First-principles data

crystal, symmetry, case, method, remark, result, experiment
TiCaSrO4, Cmcm, constrained to the SrCaGeO4 lattice, DFT (r2SCAN), -, mean distance to the nearest neighbour 2.034 Å; mean distance from the Ti site to its 6 nearest neighbours 1.920 Å, -
Mg2IrRhZn4, Amm2, -, DFT (PBEsol), -, volume 16.0 Å³/atom, -
Pt2MnZr, Pmmm, -, DFT (r2SCAN), not the ground state, net moment 0.00 μB/atom, -
ScGe2BiTe5, P3m1, (0001) plane strained biaxially by -3%, vdW-DF-C09, -, calculated smallest direct gap 0.722 eV, -
RuLaC2, P4_1, -, optPBE-vdW, doubtful: it includes the strain energy of another functional's geometry, energy of formation -0.27 eV/atom, -
1T-niobium ditelluride, -, -0.8% strain applied along the [11-20] axis, PBEsol+D3(BJ)-ATM, -, "density of states within about 0.2 eV of the Fermi level 0.618 states/eV per atom; mean Fermi velocity 4.910 10⁵ m/s; energy relative to the unstrained cell 0.467 meV/atom; uniaxial stress, positive in tension -0.877 GPa", -
Fe2In3, P-3m1, -, hybrid DFT (HSE06), -, density of states within about 0.2 eV of the Fermi level 0.252 states/eV per atom; spin polarisation near the Fermi level -9.78 %; largest spin moment on one atom 2.909 μB, -
NiPtFe4, Cmmm, (001) plane strained biaxially by -1.6%, DFT (PBEsol), -, "density of states within about 0.2 eV of the Fermi level 0.929 states/eV per atom; spin polarisation near the Fermi level -25.52 %; largest spin moment on one atom 2.572 μB; energy relative to the unstrained cell 2.812 meV/atom; mean in-plane stress, positive in tension -2.284 GPa", -
IrUSi, Pnma, -, EV93, -, calculated band gap 0.00 eV, -
GaY2ScN4, Cmmm, constrained to the ScIn2GaN4 lattice, HLE16, -, hole mass (harmonic mean over directions) 0.456 m_e, -
Al4Au2PtPdLa2, Amm2, -, hybrid DFT (HSE06), doubtful, density of states within about 0.2 eV of the Fermi level 0.469 states/eV per atom, -
KPb3, R-3m, -, rSCAN, doubtful, density of states within about 0.4 eV of the Fermi level 0.491 states/eV per atom, -
RhNiCs2S4, P2/c, -2% strain applied along the [010] axis, DFT (PBEsol), -, "density of states within about 0.4 eV of the Fermi level 0.414 states/eV per atom; spin polarisation near the Fermi level 42.43 %; largest spin moment on one atom 0.587 μB; energy relative to the unstrained cell 2.612 meV/atom; uniaxial stress, positive in tension -1.894 GPa", -
AgSbO, Pnma, -, DFT (PBEsol), -, elastic Debye temperature 118.0 K, -
AlPt12Fe3, P4/mmm, (001) plane strained biaxially by +2.25%, MACE-MPA-0 (machine-learned potential), -, "energy relative to the unstrained cell 12.37 meV/atom; mean in-plane stress, positive in tension 5.503 GPa", -
Sc2Ca3O6, I4/mmm, constrained to the Ca3Al2O6 lattice, DFT (PBEsol), -, calculated band gap 2.97 eV, -
NaAlSiO4, C2, -, hybrid DFT (HSE06), -, density 2.498 g/cm³; mean distance to the nearest neighbour 1.747 Å; lattice constant a 7.061 Å; lattice constant b 22.66 Å; lattice constant c 5.001 Å; β of the conventional cell 134.9 °, NaAlSiO4 (carnegieite): density = 2.513 g/cm³ (X-ray density)
Ti2Ge, I4/mcm, -, r2SCAN+SOC, -, density of states within about 0.2 eV of the Fermi level 0.463 states/eV per atom, -
CuBSSe, Cc, -, GLLB-SC, -, mean electron mass 0.41 m_e, -
InAuGeSe2S2, C2, "ε = +1.6% along [100], all other strain components zero", DFT (PBEsol), -, "energy relative to the unstrained cell 1.769 meV/atom; uniaxial stress, positive in tension 1.570 GPa", -
SnPt3S8, P-3m1, -, rev-vdW-DF2, -, energy of formation -0.49 eV/atom, -
Ba3GeTe4, P4/mmm, -, WC, -, hole mass (harmonic mean over directions) 0.437 m_e, -
L12 Pd3Fe, -, -, DFT (r2SCAN), -, volume 14.4 Å³/atom, -
lithium tetrachlorogallate, I-4, -, hybrid DFT (HSE06), -, calculated smallest direct gap 6.482 eV, -
SnAl2SrO6, P-3m1, -, RPA@r2SCAN, -, energy of formation -2.65 eV/atom, -
NiMo4, Fmmm, -, DFT (r2SCAN), -, calculated band gap 0.00 eV, -
Pt3Rh3IrFe2, Cm, "+1.5% (010) biaxial strain, out-of-plane dimension fixed", DFT (PBEsol), not the ground state, mean distance to the nearest neighbour 2.674 Å; shortest distance from Rh to its first shell of neighbours 2.656 Å; longest distance from Rh to its first shell of neighbours 2.772 Å, -
SnZnMn6N2, P4/mmm, +2% strain applied along the [100] axis, DFT (r2SCAN), -, calculated band gap 0.00 eV, -
indium antimonide, -, -, DFT (PBEsol), -, energy of formation -0.07 eV/atom, "formation enthalpy = -30.5 kJ/mol (zincblende, 300 K)"
manganese aluminum boride MAB phase, Cmmm, -, optPBE-vdW, -, volume 9.1 Å³/atom, volume = 9.35 Å³/atom (diffraction)
AlNaSiS4, I-4, -, hybrid DFT (HSE06), doubtful, mean electron mass 0.86 m_e, -
MnV2Na3O6, P-1, -, DFT (r2SCAN), -, largest spin moment on one atom 3.840 μB, -